Computed values

| crystal | symmetry | system | method | remark | result | observed |
|---|---|---|---|---|---|---|
| Ca₅Ga₂As₆ | Pbam, orthorhombic | pressure: 1 GPa | DFT-r2SCAN | - | mean atomic volume 23.5 Å³ per atom | Ca5Ga2As6 (Pbam) at ambient pressure: volume = 23.90 Å³/atom (diffraction) |
| MnPtCoPd | P4mm, tetragonal | - | DFT-PBEsol | not the ground state | mass density 12.75 g/cm3; mean NN distance 2.631 angstrom; lattice parameter a 2.721 angstrom; cell parameter along the c axis 7.307 angstrom; Pt-site bond length averaged over the 8 nearest neighbours 2.655 angstrom | - |
| w-aluminum nitride | - | - | vdW-DF-C09 | - | calculated VBM–CBM gap 4.15 eV | band gap = 6.2 eV (adamantine, 300 K) |
| SbTiNbO₆ | P1̄, triclinic | (001) biaxial strain, ε = +1% | PBEsol0 | - | calculated smallest direct gap 4.021 eV | - |
| ZnCuIn₄O₈ | F4̄3m, cubic | - | BLYP | - | mean atomic volume 14.0 Å³ per atom | - |
| rhombohedral BaTiO3 | R3m | - | DFT (LDA) | - | elastic stiffness c33 291.5 GPa; elastic stiffness c44 54.43 GPa; ν_VRH 0.290; longitudinal sound speed in the polycrystalline material 6.183 km/s; aggregate shear-wave velocity VS 3.364 km/s; Debye temperature (elastic) 482.1 K | BaTiO3 (P4mm): Poisson's ratio = 0.3 (ceramic, approximate value), longitudinal speed of sound = 5.65 km/s (density 5.5 g/cm3), transverse speed of sound = 3160 m/s (298 K, poled ceramic, constant D (piezoelectrically stiffened)) |
| PtNiSi₂ | Pmn2₁, orthorhombic | - | DFT-PBE | - | lattice parameter a 3.519 angstrom; unit-cell edge length b 5.403 angstrom; cell parameter along the c axis 5.840 angstrom; mass density 9.269 g/cm3; mean NN distance 2.367 angstrom; d_min(Ni–first shell) 2.372 angstrom | - |
| NbWS₃Se | P3m1, trigonal | (0001) biaxial strain, ε = +3% | rev-vdW-DF2 | - | mean atomic volume 20.2 Å³ per atom | - |
| GeTiO4 | Cmmm | - | DFT-PBE | without LO-TO splitting | highest optical phonon frequency at Γ 772 1/cm | - |
| fluorite-type AuGa₂ | - | - | RPBE | - | electronic DOS in a window of about ±0.2 eV centered on the Fermi energy 0.339 states/eV per atom; average Fermi velocity 11.01 10⁵ m/s | - |
| wurtzite mercury telluride | - | Cmc21 symmetry before relaxation | optB88-vdW | - | Debye temperature (elastic) 116.0 K | HgTe (zincblende, F-43m): Debye temperature = 143 K (T → 0 limit, from elastic constants, ultrasonic pulse superposition) |
| Bi3SbTe6 | - | sheet | DFT-PBE | - | electron affinity 4.35 eV | - |